DFT results

Calculations on zinc-blende AlAs (F-43m) (-2.4% biaxial strain in the (110) plane) with PBEsol yield a crystallographic density Dx of 3.826 g/cc, a mean NN distance of 2.421 angstrom, a min. Al–1NN distance of 2.421 angstrom, a longest center-to-vertex distance in the Al coordination polyhedron of 2.443 angstrom and a lattice strain perpendicular to the (110) planes of 1.671 %. In the lab, unstrained AlAs (zincblende, F-43m) shows a density of 3.76 g/cm³. Calculations on rhombohedral ZrSiC2 (No. 160) with r2SCAN yield a crystallographic density Dx of 4.217 g/cc, a mean NN distance of 1.806 angstrom, a lattice parameter a of 3.274 angstrom, a unit-cell edge length c of 18.24 angstrom and a mean bond length between the Zr site and its 3 nearest neighbours of 2.135 angstrom. Calculations on HfTaB4 (Pmmm) with PBEsol yield a crystallographic density Dx of 11.91 g/cc, a mean NN distance of 2.009 angstrom, a mean separation ⟨d⟩ between hafnium and its 12 closest neighbors of 2.461 angstrom and a mean separation ⟨d⟩ between tantalum and its 12 closest neighbors of 2.453 angstrom. Calculations on cubic Al4SbP3 (No. 215) with PBEsol yield a crystallographic density Dx of 2.983 g/cc, a mean NN distance of 2.424 angstrom, a lattice parameter a of 5.642 angstrom, a mean separation ⟨d⟩ between phosphorus and its 4 closest neighbors of 2.402 angstrom and a mean separation ⟨d⟩ between antimony and its 4 closest neighbors of 2.575 angstrom. With PBEsol, we obtain for cubic niobium monocarbide (+3% (001) biaxial strain) a crystallographic density Dx of 7.527 g/cc, a mean NN distance of 2.204 angstrom, a min. Nb–1NN distance of 2.204 angstrom, a longest center-to-vertex distance in the Nb coordination polyhedron of 2.292 angstrom and a lattice strain perpendicular to the (001) planes of -0.947 %. In experiments on unstrained NbC (Fm-3m), the density is 7.6 g/cm³ (given as specific gravity). Calculations on rock-salt BaSe (Fm-3m) (+1.5% biaxial strain in the (001) plane) with PBEsol yield a crystallographic density Dx of 4.966 g/cc, a mean NN distance of 3.265 angstrom, a min. Se–1NN distance of 3.265 angstrom, a longest center-to-vertex distance in the Se coordination polyhedron of 3.328 angstrom and a lattice strain perpendicular to the (001) planes of -0.414 %. In experiments on unstrained BaSe (B1, Fm-3m), the density is 5.02 g/cm³. Calculations on Sn2Si (I41/amd) with PBEsol yield a crystallographic density Dx of 6.415 g/cc, a mean NN distance of 2.773 angstrom, a lattice parameter a of 5.449 angstrom, a unit-cell edge length c of 9.259 angstrom, a mean separation ⟨d⟩ between tin and its 6 closest neighbors of 2.996 angstrom and a mean separation ⟨d⟩ between silicon and its 6 closest neighbors of 2.793 angstrom. With PBEsol, we obtain for cubic SrPb3Te4 (No. 221) a crystallographic density Dx of 7.402 g/cc, a mean NN distance of 3.246 angstrom, a lattice parameter a of 6.492 angstrom, a mean separation ⟨d⟩ between strontium and its 6 closest neighbors of 3.246 angstrom and a mean separation ⟨d⟩ between lead and its 6 closest neighbors of 3.246 angstrom. Calculations on α-tin (+0.5% (001) biaxial strain) with PBEsol yield a crystallographic density Dx of 5.633 g/cc, a mean NN distance of 2.833 angstrom, a min. Sn–1NN distance of 2.833 angstrom and a longest center-to-vertex distance in the Sn coordination polyhedron of 2.833 angstrom. Experimentally, unstrained Sn (alpha, Fd-3m) has a density of 5810 kg/m³. With PBEsol, we obtain for Heusler ScPd2In (Fm-3m) a crystallographic density Dx of 9.065 g/cc, a mean NN distance of 2.809 angstrom, a lattice parameter a of 6.487 angstrom and a mean bond length between the In site and its 8 nearest neighbours of 2.809 angstrom. Calculations on Nb2AlC MAX phase with PBEsol yield a crystallographic density Dx of 6.516 g/cc, a mean NN distance of 2.340 angstrom, a lattice parameter a of 3.091 angstrom, a unit-cell edge length c of 13.85 angstrom and a mean bond length between the Al site and its 12 nearest neighbours of 2.973 angstrom. Experimentally, it has a density of 6.5 g/cm³ and a = 3.107, c = 13.888 Å (polycrystal, aluminium-poor samples). With PBEsol, we obtain for trigonal CaGaSiH (No. 156) a crystallographic density Dx of 3.506 g/cc, a mean NN distance of 2.066 angstrom, a lattice parameter a of 4.054 angstrom, a unit-cell edge length c of 4.623 angstrom and a mean first-shell distance at the Ga site of 1.750 angstrom. In the lab, it shows a = 4.091, c = 4.763 Å (diffraction). With r2SCAN, we obtain for rhombohedral NaO3Br (No. 160) a crystallographic density Dx of 3.190 g/cc, a lattice parameter a of 5.667 angstrom, a unit-cell edge length c of 8.471 angstrom and a mean bond length between the Na site and its 9 nearest neighbours of 2.848 angstrom. In the lab, NaO3Br (P213) shows a density of 3.339 g/cm³. With PBEsol, we obtain for tetragonal Al2BN3 (No. 119) a crystallographic density Dx of 3.339 g/cc, a mean NN distance of 1.765 angstrom, a lattice parameter a of 2.891 angstrom, a unit-cell edge length c of 12.71 angstrom and a mean bond length between the N site and its 4 nearest neighbours of 1.796 angstrom. With PBEsol, we obtain for cubic potassium metal (No. 229) (uniaxial strain ε = +2% along [110]) a crystallographic density Dx of 0.915 g/cc, a mean NN distance of 4.520 angstrom, a min. K–1NN distance of 4.520 angstrom, a longest center-to-vertex distance in the K coordination polyhedron of 4.521 angstrom and a ⟨ε⊥⟩ of -0.988 %. Measurements on unstrained K (Im-3m) find a density of 0.862 g/cm³ (at STP). With PBEsol, we obtain for B2 rhodium aluminide a crystallographic density Dx of 8.214 g/cc, a mean NN distance of 2.574 angstrom, a lattice parameter a of 2.972 angstrom and a mean bond length between the Rh site and its 8 nearest neighbours of 2.574 angstrom. When it is measured, the density is 8.1 g/cm³ (X-ray) and a = 2.986 Å (CsCl type). With PBEsol, we obtain for alpha-scandium a crystallographic density Dx of 3.159 g/cc, a mean NN distance of 3.168 angstrom, a lattice parameter a of 3.277 angstrom, a unit-cell edge length c of 5.082 angstrom and a mean bond length between the Sc site and its 12 nearest neighbours of 3.223 angstrom. In the lab, Sc (P63/mmc) shows a density of 2.989 g/cm³ (hexagonal) and a = 3.31 Å (hexagonal). Calculations on ZrMo2 Laves phase (-1.2% (001) biaxial strain) with PBEsol yield a crystallographic density Dx of 8.892 g/cc, a mean NN distance of 2.784 angstrom, a min. Mo–1NN distance of 2.630 angstrom, a longest center-to-vertex distance in the Mo coordination polyhedron of 2.666 angstrom and a lattice strain perpendicular to the (001) planes of 1.477 %. As measured, unstrained ZrMo2 (C15 Laves, Fd-3m) has a density of 8605 kg/m³ (polycrystal, theoretical density from lattice constant, XRD). With PBEsol, we obtain for B2 AuY (Pm-3m) a crystallographic density Dx of 10.59 g/cc, a mean NN distance of 3.076 angstrom, a lattice parameter a of 3.552 angstrom and a mean bond length between the Au site and its 8 nearest neighbours of 3.076 angstrom. In experiments on it, a = 3.559 Å (CsCl type, 298 K). Calculations on hawleyite (cadmium sulphide) with PBEsol yield a crystallographic density Dx of 4.835 g/cc, a mean NN distance of 2.526 angstrom, a lattice parameter a of 5.833 angstrom and a shortest Cd–X distance (X any atom) of 2.526 angstrom. As measured, CdS (F-43m) has a density of 4.826 g/cm³ (sphalerite) and a = 5.832 Å (cubic, 300 K). With PBEsol, we obtain for In2AlP3 (P-3m1) a crystallographic density Dx of 5.132 g/cc, a mean NN distance of 2.626 angstrom, a lattice parameter a of 3.766 angstrom, a unit-cell edge length c of 9.209 angstrom and a mean bond length between the P site and its 6 nearest neighbours of 2.664 angstrom. Calculations on cubic lead(II) fluoride (No. 225) with PBEsol yield a crystallographic density Dx of 7.965 g/cc, a mean NN distance of 2.551 angstrom, a lattice parameter a of 5.891 angstrom and a mean bond length between the Pb site and its 8 nearest neighbours of 2.551 angstrom. Experiment gives it a density of 7.74 g/cm³ (fluorite, single crystal, 296.55 K) and a = 5.94 Å. With PBEsol, we obtain for ThCr2Si2-type Co2ScSi2 a crystallographic density Dx of 5.486 g/cc, a mean NN distance of 2.352 angstrom, a lattice parameter a of 3.730 angstrom, a unit-cell edge length c of 9.528 angstrom and a mean bond length between the Sc site and its 16 nearest neighbours of 2.958 angstrom. Calculations on cubic GaAl3As4 (No. 215) with PBEsol yield a crystallographic density Dx of 4.086 g/cc, a mean NN distance of 2.458 angstrom, a lattice parameter a of 5.678 angstrom and a mean bond length between the Ga site and its 4 nearest neighbours of 2.460 angstrom.